Simulation summary

With GGA-PBE, we obtain for ordered Zr0.5Ti0.5Fe2 [P-3m1] an E_form of -0.27 eV per atom. With MEAM (force field), we obtain for Pt2Mo-type VNi2 [Immm] (+1.5% uniaxial strain along [100]) a strain energy of 1.581 meV/atom and a tension-positive uniaxial stress of 2.757 GPa. With GGA-PBEsol, we obtain for AlGaPAs [P3m1] (remark: doubtful) a static dielectric constant κ of 12.5. With GGA-PBE, we obtain for ZnSiO3 [Pnma] a bulk modulus B_0 of 239 GPa. Measurements on ZnSiO3 (high-pressure P21/c clinopyroxene) find a bulk modulus of 68 GPa (high-pressure phase, K0 referred to zero pressure). Calculations on NaN3 [C2/m] (external pressure of 3 GPa) with GW (G0W0@PBE) yield a calculated VBM–CBM gap of 7.84 eV. With GGA-PBE, we obtain for a nanosheet of GaSbTe3 a density of states N(E) averaged over approximately E_F ± 0.2 eV of 0.377 states/eV per atom. Calculations on Fe2LuSi3 [I4/mmm] with GGA-PBE yield a magnetic moment of 0.16 Bohr magnetons per atom. Calculations on GePS3 [Pc] with r2SCAN+rVV10 yield an E_form of -0.36 eV per atom. With MACE-MPA-0 (machine-learned potential), we obtain for WMoN2 [Pmm2] (remark: without LO-TO splitting) a top zone-centre optical mode of 631 cm⁻¹. With rev-vdW-DF2, we obtain for In2Ge2O5 [P-3m1] an E_form of -1.22 eV per atom. With PET-MAD-S 1.6 (machine-learned potential), we obtain for tetragonal PbTiO3 [P4mm] (remark: without LO-TO splitting) a top zone-centre optical mode of 703 cm⁻¹. When it is measured, the highest zone-centre phonon is 626.8 cm⁻¹ (tetragonal perovskite, ceramic, 300 K, unpolarised Raman). Calculations on Al5GaP3As3 [P3m1] (-1% equibiaxial strain in (0001)) with r²SCAN yield a volume per atom of 21.3 Å^3/atom. With PBE+D3(BJ), we obtain for ZnSn2CaO4 [I4mm] ((001)-plane biaxial strain: +2%, cell clamped out of plane) a calculated VBM–CBM gap of 1.51 eV. Calculations on Zn6SeS2Te3 [P31m] (+0.8% biaxial strain in the (0001) plane) with GGA-PBEsol yield a strain energy of 1.105 meV/atom and a mean in-plane stress (negative in compression) of 0.916 GPa. Calculations on CdCl2 [R-3m] (uniaxial strain ∥ [11-20]: +1%) with PBE+D3(BJ) yield a volume per atom of 25.1 Å^3/atom. In the lab, unstrained CdCl2 (R-3m) shows a volume of 24.94 Å³/atom (diffraction). With GGA-PBEsol, we obtain for GaIn2P3 [Imm2] (+6.75% [010]/[001] shear strain) (remark: without LO-TO splitting) a top zone-centre optical mode of 365 cm⁻¹. With r²SCAN, we obtain for a nanosheet of SnVSe4 a density of states N(E) averaged over approximately E_F ± 0.2 eV of 0.363 states/eV per atom, a spin polarization near E_F of 59.00 % and a maximum local spin moment of 1.313 μ_B. Calculations on Ge9C [Cm] with r²SCAN (remark: doubtful: it includes the strain energy of another functional's geometry) yield an E_form of 0.21 eV per atom. Calculations on CaS [F-43m] with GGA-PBE yield a static dielectric constant κ of 6.3. In the lab, CaS (Fm-3m) shows a static permittivity of 9.3. Calculations on ordered In0.4Ga0.6Sb [R3m] with GGA-PBEsol yield a volume per atom of 31.0 Å^3/atom. Calculations on Al2LuYO6 [P-3m1] with HSEsol yield a calculated VBM–CBM gap of 5.20 eV. Calculations on HfWC [P3m1] with WC yield a density of states N(E) averaged over approximately E_F ± 0.2 eV of 0.358 states/eV per atom and an average electron speed at the Fermi level of 2.234 10⁵ m/s. With HSE06, we obtain for CdMgSSe [Pmm2] (-2% equibiaxial strain in (001)) a calculated direct band gap of 2.681 eV. Calculations on KI [P63/mmc] (at 1 GPa) with GGA-PBE yield a lattice parameter a of 4.818 Å, a c-axis length of 8.491 Å, a ρ_calc of 3.230 g/cm^3 and a mean nearest-neighbour distance of 3.499 Å. When KI (cubic, Fm-3m) at ambient pressure is measured, the density is 3.13 g/cm³ (specific gravity). Calculations on IrSrBaO4 [I4mm] (uniaxial strain ∥ [100]: -3%) with GGA-PBE yield a volume per atom of 15.0 Å^3/atom. With GGA-PBE, we obtain for ordered TiSi0.5Ge0.5 [Pmmm] (external pressure of 15 GPa) a density of states N(E) averaged over approximately E_F ± 0.2 eV of 0.534 states/eV per atom. With TPSS, we obtain for perovskite MnRbF3 (+2.4% equibiaxial strain in (001)) a maximum local spin moment of 4.498 μ_B. With PET-MAD-S 1.6 (machine-learned potential), we obtain for Ti2CuAl [Pmmm] an E_form of -0.25 eV per atom. Calculations on wurtzite MgO [P63mc] with PBE0 yield a calculated direct band gap of 5.720 eV. In experiments on MgO (magnesia, Fm-3m), the band gap is 7.8 eV. Calculations on SnTiBa2O6 [Fm-3m] with AM05 yield a volume per atom of 13.5 Å^3/atom. With GGA-PBE, we obtain for Ru2HgSi [P4/mmm] (+2.4% uniaxial strain along [110]) a calculated VBM–CBM gap of 0.00 eV. With PET-MAD-S 1.6 (machine-learned potential), we obtain for cubic GeTe a speed of sound (longitudinal, polycrystalline) of 3.991 km s⁻¹, a v_t (polycrystal) of 2.449 km s⁻¹ and a Θ_D (elastic) of 269.5 K. Experiment gives GeTe (R3m) a longitudinal speed of sound of 3.3 km/s (polycrystal, resonant ultrasound spectroscopy), a transverse speed of sound of 1.74 km/s (polycrystal, 300 K, resonant ultrasound) and a Debye temperature of 166 K (calorimetric, from liquid-helium-range heat capacity).